Calculated properties

1. Co1 Ni1 Si4 (R-3m), -0.8% (11-20) biaxial strain: DFT (PBE) c-axis length 37.10 angstrom, mass per unit volume 4.943 g/cm^3, mean nearest-neighbour distance 2.288 angstrom, minimum first-shell distance around Si 2.254 angstrom, longest Si bond length in the first coordination shell 2.692 angstrom, strain along the (11-20) plane normal 0.596 %
2. cubic BaTiO3 (Pm-3m), at 4 GPa: DFT (r2SCAN) incompressibility 198 GPa [experiment: BaTiO3 (cubic perovskite, Pm-3m) at ambient pressure: bulk modulus = 200 GPa]
3. BaPbTi2O6 (P4/mmm), -2.25% biaxial strain in the (001) plane, other dimensions held: LAK (remark: doubtful: it includes the strain energy of another functional's geometry) energy relative to the unstrained structure 56.92 meV/atom
4. Au1 Na1 O8 Re2 (I-4), 3 GPa: DFT (PBE) CBM effective mass 0.76 m0
5. rock-salt titanium(III) nitride: revTPSS V/N 9.5 Å3/atom [experiment: volume = 9.49 Å³/atom (diffraction)]
6. Mo1 S8 Ta1 W2 (Pmm2), +2.4% [100] uniaxial strain, lateral dimensions fixed: PBE+D3(BJ) mean nearest-neighbour distance 2.415 angstrom, minimum first-shell distance around W 2.404 angstrom, longest W bond length in the first coordination shell 2.426 angstrom
7. AgIr3Ni2 (P3m1): DFT (PBEsol) V/N 13.5 Å3/atom
8. F8 Ge1 Sn1 Sr2 (P4mm): r2SCAN+SOC (remark: doubtful: it includes the strain energy of another functional's geometry) E_form -3.25 eV per atom
9. Ge2 Nb1 O8 Y1 (I-4): DFT (r2SCAN) calculated energy band gap 3.31 eV
10. H4 K2 Mg1 (I4/mmm), +3.6% (001) biaxial strain: DFT (r2SCAN) (remark: without LO-TO splitting) highest-frequency Γ mode without LO–TO splitting 1077 cm⁻¹
11. Si1 Sn1 (P6_3mc): GFN1-xTB (tight binding) incompressibility 64 GPa
12. boron subphosphide (B6P) (R-3m), (10-10) in-plane biaxial strain of +2%, no out-of-plane cell relaxation: DFT (PBEsol) calculated energy band gap 2.38 eV [experiment: unstrained B6P (R-3m): band gap = 3.35 eV]
13. Si3 Sr5 (I4/mcm): DFT (r2SCAN) calculated energy band gap 0.00 eV
14. inverse spinel MgGa2O4 (Imma): DFT (PBE) (remark: doubtful: it includes the strain energy of another functional's geometry) E_form -2.08 eV per atom
15. Cd1 Mg1 O3 Zn1 (P3m1), +2% (11-20) biaxial strain: DFT (PBEsol) a 3.133 angstrom, c-axis length 7.858 angstrom, mass per unit volume 6.334 g/cm^3, mean nearest-neighbour distance 2.168 angstrom, minimum first-shell distance around O 2.125 angstrom, longest O bond length in the first coordination shell 2.354 angstrom
16. Ir1 Pt2 Si4 Ti1 (Pm): DFT (PBE) mass per unit volume 10.06 g/cm^3, mean nearest-neighbour distance 2.454 angstrom, a 5.531 angstrom, b lattice parameter 3.557 angstrom, c-axis length 6.227 angstrom, angle between the a and c axes of the conventional cell 90.51 °
17. Cd1 Pb1 S1 Se1 (R3m), +0.5% (11-20) biaxial strain: DFT (PBEsol) CBM effective mass 0.21 m0
18. Mn1 Ni6 Pt1 (Fm-3m), uniaxial strain ε = +0.75% along [001]: PET-OMat-S (machine-learned potential) V/N 11.8 Å3/atom
19. Li2VNbO6 (R-3), on the lattice of Li2TaNbO6: DFT (PBE) Hill-averaged shear modulus G_H 83.80 GPa, aggregate Young's modulus Y (VRH) 195.5 GPa, second-order elastic constant C11 198.3 GPa, second-order elastic constant C12 18.34 GPa, second-order elastic constant C13 56.86 GPa
20. Al1 Fe1 La2 O6 (Fm-3m): PET-OMat-S (machine-learned potential) (remark: not the ground state) incompressibility 165 GPa
21. Al3 Ga4 P7 (R3m), R3m ordered phase, 29% dissimilar pairs: PET-OMAD-S (machine-learned potential) V/N 20.3 Å3/atom
22. ilmenite-type LiNbO3 (R-3), at 12 GPa: DFT (PBEsol) ΔV/V -10.54 %
23. InGa5N6 (Cm): DFT-LDA (remark: doubtful: it includes the strain energy of another functional's geometry) E_form -0.60 eV per atom
24. Al2 Bi1 La1 O6 (I-42m), +0.75% (001) biaxial strain: DFT (PBE) a 5.411 angstrom, c-axis length 7.635 angstrom, mass per unit volume 7.397 g/cm^3, mean nearest-neighbour distance 2.038 angstrom, minimum first-shell distance around Bi 2.475 angstrom, longest Bi bond length in the first coordination shell 2.945 angstrom